## ZrGeO4 (Cmmm, no. 65)
GGA-PBE results
mean atomic volume: 11 Å3/atom
experiment: ZrGeO4 (I41/a): volume = 10.41 Å³/atom (diffraction)

## LiAg3 (Pm-3m)
PET-MAD-S 1.6 (machine-learned potential) results
remark: without LO-TO splitting
highest Γ-point phonon frequency: 301 1/cm

## beta-H2CdO2, -1.5% strain applied along the [0001] axis
PBE+D3(BJ) results
mean atomic volume: 10 Å3/atom
experiment: unstrained H2CdO2 (Cm): volume = 9.85 Å³/atom (diffraction)

## FePt2Ni (P4/mmm, no. 123), +1.2% strain applied along the [001] axis
GGA-PBE results
a-axis length: 2.710 Å
c-axis lattice parameter: 7.492 Å
ρ: 15.23 g/cm3
⟨dNN⟩: 2.679 Å
shortest Ni–neighbor distance in the first coordination shell: 2.678 Å
d_max from Ni to its first coordination shell: 2.710 Å
experiment: unstrained FePt2Ni (ferronickelplatinum, P4/mmm): a = 3.871, c = 3.635 Å, density = 15.39 g/cm³

## Ba2OTe (P3m1, no. 156)
GGA-PBE results
remark: doubtful
hole conductivity effective mass (directional harmonic mean): 1.327 mₑ

## Ga2PSb (R-3m, no. 166)
LDA results
calculated bandgap: 0.0 eV

## ScAlIn2O6 (R3, no. 146), -4.5% strain applied along the [0001] axis
PBEsol0 results
calculated bandgap: 4.8 eV

## LiBiSCl2 (Cmcm, no. 63)
SevenNet-l3i5+D3(BJ) (machine-learned potential) results
minimum optical phonon frequency ω_min at the Γ point (imaginary modes negative): 34.30 1/cm

## CdZn2Se3 (P3m1), +1.5% uniaxial strain along [11-20]
r²SCAN results
mean lateral strain ε_lat: -0.467 %

## CoCl2 (C2/m, no. 12)
rVV10 results
mean atomic volume: 21 Å3/atom
experiment: CoCl2 (R-3m): volume = 21.09 Å³/atom (diffraction)

## HfO2 (Pca21, no. 29), -0.8% strain applied along the [010] axis
HSE06@PBE results
calculated direct band gap: 6.554 eV
experiment: unstrained HfO2 (monoclinic, P21/c): smallest direct gap = 5.61 eV (powder, 300 K, diffuse reflectance)

## RbSnBr2I (P4/mmm, no. 123)
PBE+SOC results
mean atomic volume: 43 Å3/atom

## HfTiSi2 (Cmmm, no. 65)
GGA-PBEsol results
remark: doubtful
mean carrier speed at the Fermi energy: 4.118 10⁵ m/s

## ScNi6AsP3 (P-6m2, no. 187), +1.2% strain applied along the [0001] axis
GGA-PBE results
density of states within about 0.4 eV of the Fermi energy: 0.561 states/eV per atom
energy relative to the unstrained structure: 0.848 meV atom⁻¹
σ (uniaxial, tension positive): 2.015 GPa

## Mn3Ge (Pm-3m)
GGA-PBEsol results
remark: doubtful
maximum spin magnetic moment on a single atom: 1.643 μB
experiment: ordered moment = 0.87 μB (powder, for Mn, saturation magnetisation per Mn)

## Fe2Co3Pt3 (P4mm, no. 99)
PET-OMat-S (machine-learned potential) results
ΔHf: -0.1 eV per atom